First-principles data

Task: estimate the a learned potential, on a structure that the potential relaxed and DFT didn't result for Ag4Bi7As8 (P21/m).
Answer: V_MLIP (MLIP-relaxed geometry, not DFT-relaxed) 24.90 Å3/atom, MLFF formation energy E_form of the MLFF-optimised structure without DFT re-optimisation 0.060 eV per atom and ML-potential decomposition energy (negative if stable, structure relaxed by the potential and not by DFT) 60 meV per atom

Q: What does r²SCAN give for the (11-23) Hf3O surface (R-3c)?
A: The surface formation energy is 2.0 J/m2.

Q: What does RPA on RPBE's orbitals, for r2SCAN's lowest face give for Ca2Tl2In2N (P-3m1)?
A: The RPA surface energy is 0.48 J/m2.

Task: estimate the r2SCAN+rVV10 result for RaSn12Te13 (R-3).
Answer: magnetic moment 0.0 μ_B/atom

Q: What does r²SCAN give for the (100) NiGeSe surface (Pca21) (without spin polarization)?
A: The surface formation energy is 0.8 J/m2.

Task: estimate the r2SCANh result for RaCd30S31 (R-3).
Answer: magnetic moment 0.0 μ_B/atom

Q: What does r²SCAN give for TlScO3 (R3c)?
A: The volume is 13 Å3/atom.

Q: What does r²SCAN give for the (02-21) Ag4CrSn3Te8 surface (R-3m)?
A: The surface formation energy is 0.4 J/m2.

Task: estimate the G0W0@r2SCAN result for SrBiO3 (P21/c) (against: water).
Answer: calculated G0W0 band gap 1.23 eV

As measured, ErPdSb (F-43m) has a band gap of 0.28 eV (polycrystal, Arrhenius slope of high-temperature resistivity).
Q: What does HSE06 give for ErPdSb (F-43m) (remark: 4f levels left out)?
A: The calculated band gap is 0.4 eV.

Task: estimate the r²SCAN result for Ru2PtZn2Ga4 (I4/mmm).
Answer: magnetic moment 0.0 μ_B/atom

Q: What does vdW-DF-cx give for BiSeS (Cmc21)?
A: The volume is 26 Å3/atom.

Task: estimate the r²SCAN result for Ca2(Se2O5)(SeO3) (P-1).
Answer: volume 15 Å3/atom

Q: What does r²SCAN give for Be4TeO7 (P63mc)?
A: The incompressibility is 201 GPa.

Task: estimate the HSE06 result for LiMn11Ge11O32(CO4) (P1).
Answer: density ρ 4.73 g/cc and E_compound − E_competing phases 46 meV per atom

Q: What does HSE06 give for CaPt4P6 (R-3)?
A: The calculated band gap is 1.1 eV.

Q: What does r²SCAN give for Ca2BeAl2Si3 (P3m1)?
A: The heat of formation is -0.3 eV per atom.

Task: estimate the r²SCAN result for the (110) Ca2ZnN2 surface (I4/mmm) (remark: on (110), N next to Ca, H to N).
Answer: E_ads(dissociated NH3, adjacent fragments, r2SCAN) -0.57 eV

Task: estimate the r²SCAN result for Ti2ZnSb3 (Fmm2).
Answer: incompressibility 78 GPa

Q: What does r2SCAN+rVV10 give for Al2O (P-3m1)?
A: The density ρ is 3.18 g/cc, the E_compound − E_competing phases is 169 meV per atom, the E_coh per atom is 5.15 eV per atom and the electronic DOS g(E_F) is 0.31 per eV per atom.

Q: What does revTPSS give for La2Ru3Al (R-3m)?
A: The volume is 19 Å3/atom.

Task: estimate the r2SCANh result for Gd2MgHfO6 (P21/c).
Answer: calculated band gap 6.1 eV

Q: What does r²SCAN give for Na3YIn2S6 (C2/m)?
A: The incompressibility is 51 GPa.

Task: estimate the r²SCAN result for Dy3Sc2Ga3O12 (I41/acd).
Answer: heat of formation -3.2 eV per atom